Calculated properties

Q: What does r2SCAN+rVV10 give for PdGa2Se4 [P2_1/c, monoclinic]?
A: The theoretical density is 5.43 g/cm^3, the E_hull (compound itself excluded from the hull) is 11 meV per atom and the cohesive energy is 3.64 eV/atom.

Q: What does GGA-PBEsol give for La2Rh3Ge [R-3m]?
A: The shear elastic modulus is 36 GPa and the Young's modulus E is 101 GPa.

Task: estimate the GGA-PBEsol result for Nb5Co3 [Im-3m].
Answer: formation energy per atom -0.01 eV/atom

Q: What does r2SCAN meta-GGA give for Mg4Ti3VN8 [R-3m, rhombohedral]?
A: The shear elastic modulus is 156 GPa and the Young's modulus E is 376 GPa.

Q: What does r2SCAN+U give for NaFe3Pt2O9 [P6_3/mcm, hexagonal]?
A: The energy gain of the lowest magnetic state found (collinear or noncollinear) over the trial's own order is 17.5 meV per magnetic atom, the non-collinear energy gain ΔE at fixed cell and atomic positions is 20.0 meV per magnetic atom, the angle between the nearest non-collinear spins is 120 °, the energy gain of noncollinear order over the lowest collinear state is 17.5 meV per magnetic atom, the energy lowering from the most stable planar or collinear to a non-coplanar spin structure is 0.0 meV per magnetic atom and the stabilisation of the most favourable collinear or non-collinear magnetic structure with respect to FM is 245 meV per magnetic atom.

Task: estimate the r2SCAN meta-GGA result for RuCuZn2 [Fm-3m, cubic].
Answer: shear elastic modulus 62 GPa

Task: estimate the derived from diffusion Monte Carlo on cohesion (with LDA's fixed nodes) and from the RPA on formation and cohesion (on r2SCAN's orbitals) result for MgB2C2 [Pbcn, orthorhombic].
Answer: RPA underestimate of E_coh 0.35 eV/atom

Q: What does r2SCAN meta-GGA give for Mg2Cr5C3 [P21/m]?
A: The theoretical density is 4.88 g/cm^3.

Task: estimate the r2SCAN meta-GGA result for Al3BC3 [Pnma, orthorhombic].
Answer: cell volume per atom 11.4 Å³/atom

Q: What does r2SCAN meta-GGA give for Ru5B2 [P63/mmc]?
A: The theoretical density is 10.78 g/cm^3, the E_hull (compound itself excluded from the hull) is 85 meV per atom, the cohesive energy is 6.38 eV/atom and the DOS at E_F is 0.48 per eV per atom.

Q: What does r2SCAN+rVV10 give for RbLa2C6O6N6Cl [P6_3/m, hexagonal]?
A: The bulk elastic modulus is 64 GPa.

Q: What does r2SCAN meta-GGA give for PdAs2O6 [P-31m, trigonal]?
A: The shear elastic modulus is 86 GPa and the Young's modulus E is 220 GPa.

Task: estimate the r2SCAN meta-GGA result for NaCr3Se5 [Cmcm, orthorhombic].
Answer: theoretical density 5.21 g/cm^3, E_hull (compound itself excluded from the hull) 99 meV per atom, cohesive energy 3.54 eV/atom and DOS at E_F 0.26 per eV per atom

Q: What does r2SCAN+rVV10 give for the (0 3 1) surface of Cs2Ba3Bi4 [P2_1/c, monoclinic]?
A: The γ_surf is 0.52 J m⁻².

Task: estimate the HSE06 hybrid DFT result for Ag2BiIO6 [P-1, triclinic].
Answer: calculated E_gap 1.98 eV

Q: What does r2SCAN meta-GGA give for MnScN2 [P-3m1]?
A: The magnetic moment is 0.00 μB/atom.

Task: estimate the HSE06 hybrid DFT result for AgIn2AsS2 [I-4m2].
Answer: calculated E_g^dir 0.80 eV

Q: What does r2SCAN meta-GGA give for Nb2SiO5 [P-1, triclinic]?
A: The cell volume per atom is 11.8 Å³/atom.

Task: estimate the derived from r2SCAN and from the RPA on formation and cohesion (on r2SCAN's orbitals) result for CoScO3 perovskite.
Answer: unsigned error in the DFT E_form relative to RPA 0.05 eV/atom

Task: estimate the r2SCAN meta-GGA result for V3CrFe2 [P-3m1, trigonal].
Answer: theoretical density 6.82 g/cm^3, E_hull (compound itself excluded from the hull) 18 meV per atom, cohesive energy 4.54 eV/atom and DOS at E_F 0.66 per eV per atom

Task: estimate the r2SCAN+DMFT at 600 K with a fixed double counting, paramagnetic result for TaMnFe3Ge [P6_3mc, hexagonal] (double counting: fixed, kelvin: 600).
Answer: DMFT gap in the paramagnetic phase 0.0 eV and largest equal-time local moment along one axis in DMFT 3.32 μ_B

Task: estimate the HSE06 hybrid DFT result for Cs3Au3Bi2 [P21/m].
Answer: calculated E_gap 1.54 eV

Q: What does r2SCAN meta-GGA give for Fe2Ni2Ir [Cmcm, orthorhombic]?
A: The magnetic moment is 1.70 μB/atom.

Q: What does GGA-PBEsol give for the (1 0 0) surface of CoPd3S4 [P4_2/m, tetragonal]?
A: The γ_surf is 0.64 J m⁻².

Q: What does r2SCAN+rVV10 give for Mn5S8 [C2/m, monoclinic]?
A: The cell volume per atom is 18.1 Å³/atom.

Task: estimate the r2SCAN meta-GGA result for NaFePd2 [P4/mmm, tetragonal].
Answer: formation energy per atom 0.03 eV/atom

Q: What does r2SCAN+rVV10 give for Zn3SnSe5 [P2_1, monoclinic]?
A: The cell volume per atom is 24.6 Å³/atom.

Q: What does r2SCAN meta-GGA give for MgScZrN3 [R3m, rhombohedral]?
A: The cell volume per atom is 12.2 Å³/atom.

Q: What does r2SCAN+U+rVV10 give for CuCrF8 [Cmcm, orthorhombic]?
A: The cell volume per atom is 13.9 Å³/atom.

Task: estimate the r2SCAN meta-GGA result for the (0 0 1) surface of K3SiTe3 [C2/m, monoclinic].
Answer: γ_surf 0.27 J m⁻²

Q: What does r2SCAN+rVV10 give for MgNb2RuSe6 [P6_3/mcm, hexagonal]?
A: The highest magnetic moment on any atom is 0.41 μ_B, the saturation magnetic polarisation J_s is 0.00 T, the unsigned degree of spin polarisation at E_F is 0.00 % and the energy of the lowest non-ferromagnetic order relative to the ferromagnetic state is -10 meV per magnetic atom.

Measurements on Fe3O4 (Fd-3m) find a volume of 10.60 Å³/atom (298 K, diffraction).
Task: estimate the r2SCAN+U result for Fe3O4 [Pmma, orthorhombic].
Answer: cell volume per atom 11.0 Å³/atom